DFT results

r2SCANh run on SnTiO3 (R3m) finished: calculated least direct gap = 2.70 eV, calculated band gap with spin-orbit coupling = 2.50 eV, density = 5.69 g/cm³, energy above competing phases = 133 meV/atom; vs experimental value: SnTiO3 (R-3): band gap = 1.82 eV (powder, diffuse reflectance)
HSE06 run on TaTi2GaScSbO12 (Cm) finished: calculated least direct gap = 3.94 eV